TiZr2NbSi4 in Pmm2 was studied in MACE-MPA-0 (machine-learned potential), where its volume per atom equals 16.7 Å3/atom.

GeSb2S4 in I-4m2 was studied in MACE-MPA-0 (machine-learned potential), where its volume per atom equals 23.4 Å3/atom.

rutile-type PdF2 in P42/mnm was studied in r2SCAN meta-GGA, where its volume per atom equals 13.5 Å3/atom. Measurements on it find a volume of 13.64 Å³/atom (diffraction).

Within PW91, CsCl-type LiAu in Pm-3m is found to have a volume per atom of 15.3 Å3/atom.